First-principles data

In experiments on BaGe2Mn2 (I4/mmm), the ordered moment is 3.6 μB (for Mn, 2 K, neutron diffraction). Within r2SCAN+rVV10, BaGe₂Mn₂ in No. 139 is found to have a largest atomic moment of 3.89 μB, a magnetisation of 0.00 T, a size of the spin polarisation at Fermi level of 0.0 % and a lead of parallel spins over the best other order of -112 meV per magnetic atom.
defect stannite HgIn₂Te₄ was studied in PBE, where its net moment equals 0.00 μB/atom.
Within PBEsol, RbSnF3 in P63mc is found to have a calculated least direct gap of 4.58 eV.
Within r²SCAN, cubic double perovskite NiO₆OsSr₂ is found to have a density of 7.15 g/cm³, an energy above competing phases of -19 meV/atom, a cohesive energy of 5.42 eV/atom and a states at Fermi level of 0.40 per eV per atom.
Experiment gives TiS (rhombohedral, high temperature form) a density of 4.5 g/cm³. Within r²SCAN, TiS (titanium monosulphide) in No. 166 is found to have a density of 4.21 g/cm³, an energy above competing phases of 167 meV/atom, a cohesive energy of 5.30 eV/atom and a states at Fermi level of 0.71 per eV per atom.
Experiment gives V2O5 (Pmmn) a volume of 12.80 Å³/atom (292 K, diffraction). Within r²SCAN, V₂O₅ (divanadium pentoxide) in No. 9 is found to have a volume of 19.0 Å³/atom.
FeHMnO₄ in No. 6 was studied in r2SCAN+U, where its density equals 4.79 g/cm³ and its energy above competing phases equals 39 meV/atom.
Ba₂Co₂O₅ in No. 15 (element: Co) was studied in PBEsol+U+V (U and V by linear response), where its band gap by PBEsol+U+V equals 3.05 eV.
CPVW₂ in No. 63 was studied in r²SCAN, where its calculated band gap equals 0.00 eV.
NiGaSi in I4/mmm was studied in r²SCAN, where its net moment equals 0.00 μB/atom.
KPH2 in P21/m was studied in G0W0 with the Bethe-Salpeter equation (from r2SCAN), where its calculated optical gap by G0W0 and the Bethe-Salpeter equation equals 3.43 eV, its energy of the lowest direct exciton by G0W0 and the Bethe-Salpeter equation equals 3.43 eV and its calculated binding energy of the exciton that the optical gap counts equals 0.98 eV.
Cl₆NiZr in No. 148 was studied in r2SCAN+U, where its bulk modulus equals 30 GPa.
Within PBE, In₂RhSm in No. 63 is found to have a bulk modulus of 85 GPa.
Ni₆PtSb in No. 187 was studied in r²SCAN, where its net moment equals 0.40 μB/atom.
Within r2SCAN+rVV10, Cl₅CsInLi in No. 129 is found to have a density of 3.56 g/cm³, an energy above competing phases of 119 meV/atom and a cohesive energy of 3.24 eV/atom.
CsI₂In in No. 225 was studied in r2SCAN+rVV10, where its calculated band gap equals 2.82 eV.
Within r2SCAN+rVV10, Br₆PtS₂ in No. 2 is found to have a volume of 28.3 Å³/atom.
Within r²SCAN, C₄Ti₂VW in No. 139 is found to have a bulk modulus of 311 GPa.
LuCl2F in Immm was studied in optB86b-vdW, where its exfoliation energy equals 14.6 meV/Å².
Experimentally, Bi2O3 (P21/c) has a formation enthalpy of -577 kJ/mol (298 K). Within r²SCAN, alpha-bismuth sesquioxide (spin-paired calculation) is found to have an energy of formation of -1.25 eV/atom.
Within r²SCAN, LaMnGa in Amm2 is found to have an energy of formation of -0.43 eV/atom.
Within HSE06, SbTeF in P63mc is found to have a calculated least direct gap of 1.75 eV.
Within r²SCAN, KRuWO6 in F-43m is found to have an energy of formation of -1.78 eV/atom.
BKO₄Si in No. 8 was studied in r²SCAN, where its energy of formation equals -2.73 eV/atom.
Within r2SCAN+U, Ni₃O₆Zn in No. 146 is found to have a largest atomic moment of 1.59 μB, a magnetisation of 0.25 T and a lead of parallel spins over the best other order of 10 meV per magnetic atom.
Within r²SCAN, Ba2FeRuO6 in P63mc is found to have a largest atomic moment of 3.68 μB, a magnetisation of 0.17 T and a lead of parallel spins over the best other order of -134 meV per magnetic atom.
Within r²SCAN, LaIrIn5 in P4/mmm (no spin) is found to have a shear modulus of 42.9 GPa and a Young's modulus of 109 GPa.
Within r²SCAN, Hf2Re3Pt in P63/mmc is found to have a volume of 17.1 Å³/atom.
Within r2SCAN+D3, Bi₂BrRhS₄ in No. 12 is found to have a net moment of 0.00 μB/atom.
Within r²SCAN, MnSi₂Th in No. 63 is found to have a calculated band gap of 0.00 eV.
Experimentally, NbH2 (Fm-3m) has a volume of 7.92 Å³/atom (diffraction). δ-niobium dihydride was studied in r²SCAN, where its volume equals 7.8 Å³/atom.
Within r2SCAN+U, Ba2CuCrO6 in P2 is found to have a volume of 15.8 Å³/atom.